DFT results

## tetragonal PbTiO3, Ce-for-Ti substitution, dopant: Ce, 12.5%
DFT-HSE06 results
calculated largest energy gap near the Fermi level: 2.911 eV
calculated HOMO-LUMO gap: 2.911 eV

## ZnSnO3 [R32]
B3LYP results
calculated largest energy gap near the Fermi level: 3.333 eV
calculated HOMO-LUMO gap: 3.333 eV
experimental value: ZnSnO3 (R-3): band gap 3.7 eV (powder, optical absorption)